| formula | symmetry | case | functional | remark | result | experimental value |
|---|---|---|---|---|---|---|
| AgNi<sub>2</sub>Cr | P4/mmm, tetragonal | external pressure of 2.5 GPa | MACE-MPA-0 (machine-learned potential) | without LO-TO splitting | highest Γ-point phonon frequency 265 cm-1 | - |
| D022 Al<sub>3</sub>Ta | - | -1.5% biaxial strain parallel to (100) | EAM (force field) | - | E<sub>strained</sub> − E<sub>unstrained</sub> -1.957 meV atom⁻¹; mean biaxial stress (tension positive) 1.319 GPa | - |
| ScNi5 | F-43m | - | DFT-PBEsol | - | lowest zone-center optical phonon frequency (negative if imaginary) 99.10 cm-1 | - |
| ferroelectric NbLiO<sub>3</sub> | - | - | SevenNet-l3i5 (machine-learned potential) | - | V/N 11.1 A^3/atom | volume = 10.62 Å³/atom (300 K, diffraction) |
| AgGeSb | P2<sub>1</sub>3, cubic | - | DFT-HSE06 | doubtful: this method may have relaxed the cell to another structure than the given one | lowest zone-center optical phonon frequency (negative if imaginary) -34.19 cm-1 | - |
| HfSSe | P3m1 | -2% biaxial strain in the (0001) plane | HSE06+D3(BJ) | - | calculated band-gap energy 0.48 eV | - |
| BaRhSiO6 | P312 | - | DFT-PBEsol | doubtful | E<sub>form</sub> -1.86 eV atom⁻¹ | - |
| Tl<sub>4</sub>HgCd<sub>3</sub>Cl<sub>4</sub> | I-42m, tetragonal | -1.2% biaxial strain parallel to (001) | DFT-r2SCAN | - | lattice strain perpendicular to the (001) planes 1.193 % | - |
| AlZr<sub>2</sub>Mg | P4/mmm, tetragonal | - | BEEF-vdW | - | lowest zone-center optical phonon frequency (negative if imaginary) 110.8 cm-1 | - |
| AlGaAsSb | Pmc2<sub>1</sub>, orthorhombic | +0.5% biaxial strain parallel to (100) | DFT-r2SCAN | without LO-TO splitting | highest Γ-point phonon frequency 348 cm-1 | - |
| SnMnCu<sub>2</sub>SSe<sub>3</sub> | Cm, monoclinic | - | DFT-r2SCAN | - | magnetic moment 0.62 Bohr magnetons per atom | - |
| V<sub>2</sub>GeSi<sub>3</sub> | Amm2, orthorhombic | - | HISS | - | calculated band-gap energy 0.00 eV | - |
| CsCl-type FeSi | - | +1% biaxial strain parallel to (111) | PET-MAD-S 1.6 (machine-learned potential) | - | lowest zone-center optical phonon frequency (negative if imaginary) 324.3 cm-1 | - |
| LiAuNb | Cmme, orthorhombic | external pressure of 9 GPa | DFT-PBEsol | - | density of states N(E) averaged over approximately E<sub>F</sub> ± 0.2 eV 0.509 states/eV per atom | - |
| MoIr2 | Cmcm | - | DFT-PBEsol | - | E<sub>form</sub> -0.35 eV atom⁻¹ | - |
| BiOsNb | F-43m, cubic | - | PET-OMat-S (machine-learned potential) | - | modulus of rigidity (Hill average) 57.34 GPa; Young's modulus (Voigt–Reuss–Hill average) 153.4 GPa; c<sub>11</sub> 245.4 GPa; c<sub>12</sub> 114.0 GPa; c<sub>44</sub> 52.36 GPa; Voigt-Reuss-Hill Poisson ratio ν<sub>VRH</sub> 0.338 | - |
| Al<sub>2</sub>GaY | P4/mmm, tetragonal | - | DFT-HSE06 | without LO-TO splitting | highest Γ-point phonon frequency 293 cm-1 | - |
| Al<sub>2</sub>Os<sub>2</sub>LaB | P4/mmm, tetragonal | - | MACE-MPA-0 (machine-learned potential) | - | V/N 16.9 A^3/atom | - |
| AuLi2PSe4 | I-42m | - | DFT-HSE06 | - | E<sub>form</sub> -0.58 eV atom⁻¹ | - |
| ZnTl<sub>2</sub>GeS<sub>4</sub> | I-42m, tetragonal | - | DFT (LDA) | - | hole effective mass (harmonic mean over directions) 0.580 m_e; modulus of rigidity (Hill average) 17.15 GPa; Young's modulus (Voigt–Reuss–Hill average) 45.34 GPa; c<sub>11</sub> 64.97 GPa; c<sub>12</sub> 25.62 GPa | - |
| In<sub>2</sub>SrP<sub>2</sub> | R-3m, rhombohedral | - | r2SCAN+SOC | - | electron effective mass 0.10 m_e | - |
| HfTe | Pnma, orthorhombic | - | HISS | - | calculated band-gap energy 0.00 eV | - |
| Pt<sub>4</sub>ScHfMg<sub>2</sub>Sr<sub>2</sub> | C222, orthorhombic | - | DFT-PBEsol | - | V/N 22.0 A^3/atom | - |
| GaPtHf | P-6m2, hexagonal | - | DFT (LDA) | - | V/N 16.0 A^3/atom | - |